Computed values

Calculations on a S-for-O substitution (5-fold site) in layered perovskite Li2SrTa2O7 [#139] (on 1 of 14 sublattice sites) with HSE06 yield a theoretical widest gap near the Fermi level of 3.038 eV and a theoretical gap between filled and empty levels of 3.038 eV. Experimentally, undoped Li2SrTa2O7 (I4/mmm) has a band gap of 3.9 eV (powder, diffuse reflectance).
Calculations on LaAlO3 [I4/mcm] with HSE06 yield a theoretical widest gap near the Fermi level of 4.971 eV and a theoretical gap between filled and empty levels of 4.971 eV. Experiment gives LaAlO3 (R-3c) a band gap of 5.6 eV (single crystal, optical measurement).
Calculations on a Ca-for-Y substitution (site 1 of 3) in Y3Sc2InN6 [#5] (on 1 of 9 sublattice sites) with HSE06 yield a theoretical widest gap near the Fermi level of 1.855 eV and a theoretical gap between filled and empty levels of 0.000 eV.
Calculations on ZnN6 [#5] with r2SCAN+D3(BJ) yield a theoretical widest gap near the Fermi level of 3.886 eV and a theoretical gap between filled and empty levels of 3.886 eV.